Calculated properties

[DFT (PBEsol)] ThCo2B2 in I4/mmm: E_form = -0.59 eV per atom
[DFT (r2SCAN)] NbBeC in P-6m2: E_form = -0.25 eV per atom
[DFT (r2SCAN)] Ni3Cd2S2 in R-3m: E_form = -0.41 eV per atom
[DFT (r2SCAN)] ScNi in Pm-3m: E_form = -0.47 eV per atom [experiment: formation enthalpy -89.4 kJ/mol (powder, direct synthesis calorimetry)]
[r²SCAN+rVV10] ScGe2AsI2 in P3m1: E_form = -0.65 eV per atom
[hybrid DFT (HSE06)] Ba2CaB6O12 in R-3: E_form = -2.82 eV per atom
[r²SCAN+rVV10] (NO2)AgF4 in P-1: E_form = -0.88 eV per atom
[hybrid DFT (HSE06)] LiCdSb in F-43m: E_form = -0.39 eV per atom
[DFT (r2SCAN)] LuAl2GeSi in P3m1: E_form = -0.38 eV per atom
[DFT (r2SCAN)] double perovskite Pb2MgTeO6 in Fm-3m: E_form = -1.61 eV per atom
[DFT (r2SCAN)] Ag2PbI4 in I422: E_form = -0.41 eV per atom
[DFT (r2SCAN)] Ti2W4Tc in Amm2: E_form = -0.19 eV per atom
[DFT (r2SCAN)] NaLaOsH6 in F-43m: E_form = -0.59 eV per atom
[r²SCAN+D4] ScO(OH) in P6_3mc, no spin: E_form = -2.82 eV per atom [experiment: ScO(OH) (orthorhombic): formation enthalpy -1093.3 kJ/mol (298 K)]
[DFT (r2SCAN)] NaAlSiS4 in I-4: E_form = -1.09 eV per atom
[r²SCAN+U] MgNiO2 in Fd-3m: E_form = -2.14 eV per atom
[r²SCAN+rVV10] Bi2NbO4(AsO4) in I-4: E_form = -1.92 eV per atom
[r²SCAN+rVV10] Cs2KAsF6 in Fm-3m: E_form = -2.75 eV per atom
[DFT (r2SCAN)] Cs2YCuBr6 in Fm-3m: E_form = -1.77 eV per atom
[r²SCAN+rVV10] BaPo in Fm-3m: E_form = -1.86 eV per atom
[DFT (r2SCAN)] Pt3In4 in P4/mmm: E_form = -0.49 eV per atom
[DFT (r2SCAN)] CsRh3Bi5 in P6/mmm: E_form = -0.23 eV per atom
[r²SCAN+rVV10] NaBe4P3 in Cmcm: E_form = -0.45 eV per atom
[DFT (r2SCAN)] RbPbF3 in R3m: E_form = -2.65 eV per atom
[hybrid DFT (HSE06)] CaCN2 in R-3m: E_form = -0.90 eV per atom [experiment: formation enthalpy -350.6 kJ/mol (F5_1, 298 K)]
[r²SCAN+rVV10] AgSbCl6 in R-3: E_form = -0.87 eV per atom
[DFT (r2SCAN)] Ag2GeWO6 in R-3: E_form = -1.42 eV per atom
[r²SCAN+rVV10] MnCd2P2 in C2/m: E_form = -0.12 eV per atom
[DFT (r2SCAN)] cubic perovskite BaNbO3: E_form = -3.12 eV per atom
[DFT (r2SCAN)] CoBe2 in I4/mmm: E_form = -0.19 eV per atom
[DFT (r2SCAN)] LaNiAsH2 in P-6m2: E_form = -0.79 eV per atom
[DFT (r2SCAN)] LiMgPt2 in Imm2: E_form = -0.62 eV per atom